Simulation summary

In experiments on BaC2 (I4/mmm), the highest zone-centre phonon is 1833 cm⁻¹ (Raman). PBEsol predicts that BaC2 (C2/c) (remark: without LO-TO splitting) has an ω_max(Γ) of 1855 cm^-1.
MACE-MPA-0 (machine-learned potential) predicts that omega-phase Nb (remark: without LO-TO splitting) has an ω_max(Γ) of 166 cm^-1.
MACE-MPA-0 (machine-learned potential) gives VCo2 (Immm) (remark: without LO-TO splitting) an ω_max(Γ) of 245 cm^-1.
PET-MAD-S 1.6 (machine-learned potential) predicts that Al4N3P (P-43m) (remark: without LO-TO splitting) has an ω_max(Γ) of 606 cm^-1.
SevenNet-0 (machine-learned potential) predicts that Nb2CuC (R-3m) (remark: without LO-TO splitting) has an ω_max(Γ) of 549 cm^-1.
PBEsol gives TlCoF6 (R-3) (remark: without LO-TO splitting) an ω_max(Γ) of 514 cm^-1.
PBEsol predicts that SiTe2 (I-42d) (remark: without LO-TO splitting) has an ω_max(Γ) of 375 cm^-1.
MACE-MPA-0+D3(BJ) (machine-learned potential) gives ThOHI (R-3m) (remark: without LO-TO splitting) an ω_max(Γ) of 1113 cm^-1.